Computed values

compound  symmetry  system  method  remark  result  experimental value
AlAs<sub>4</sub>B<sub>4</sub>Sb  Cm, monoclinic  +4.5% [010]/[001] shear strain  HSE06@PBE  -  theoretical band gap 1.08 eV  -
HO<sub>2</sub>Sc  Cmc2<sub>1</sub>, orthorhombic  pressurized to 6 GPa  rev-vdW-DF2  without LO-TO splitting  highest zone-center phonon frequency 2813 cm-1  -
Li<sub>3</sub>Se<sub>2</sub>TaTe<sub>2</sub>  Cmm2, orthorhombic  -  PET-OMat-S (machine-learned potential)  -  formation energy -0.87 eV/atom  -
HfCo5NiGe6  Cmm2  at 5 GPa  WC  -  net magnetic moment 0.03 μB/atom  -
Mg2CdZnO4  Pm  -  r²SCAN  -  lattice constant a 5.326 Å; lattice constant b 3.319 Å; lattice constant c 5.835 Å; density 4.675 g/cm³; mean distance to the nearest neighbour 1.994 Å; β of the conventional cell 90.41 °  -
Nb4TaN5  I4/mmm  -  PET-OMat-S (machine-learned potential)  -  lowest optical phonon at the zone centre (negative if imaginary) 34.95 cm⁻¹  -
RbAgGeF6  P3m1  -0.8% uniaxial strain along [0001]  HSE06@PBE  -  theoretical smallest direct gap 5.084 eV  -
FePt2Ni  P4/mmm  -  LDA  doubtful: it includes the strain energy of another functional's geometry  formation energy -0.12 eV/atom  -
MgZn2O3  Cmc21  +2% biaxial strain in the (010) plane  PET-OMAD-S+D3(BJ) (machine-learned potential)  -  energy relative to the unstrained cell 5.131 meV/atom; mean in-plane stress, positive in tension 3.506 GPa  -
Ca<sub>3</sub>MnNiO<sub>6</sub>  R-3c, rhombohedral  -  PBE+U  -  volume 11.8 Å³/atom  -
B1 AlN  -  -1% axial strain in the [111] direction  GW (G₀W₀@PBE)  -  theoretical smallest direct gap 7.066 eV  AlN (F-43m): smallest direct gap 5.93 eV (film, spectroscopic ellipsometry)
Cl<sub>5</sub>K<sub>4</sub>Na  C2/m, monoclinic  +2% (001) biaxial strain  HSE06@PBE  -  theoretical band gap 6.16 eV  -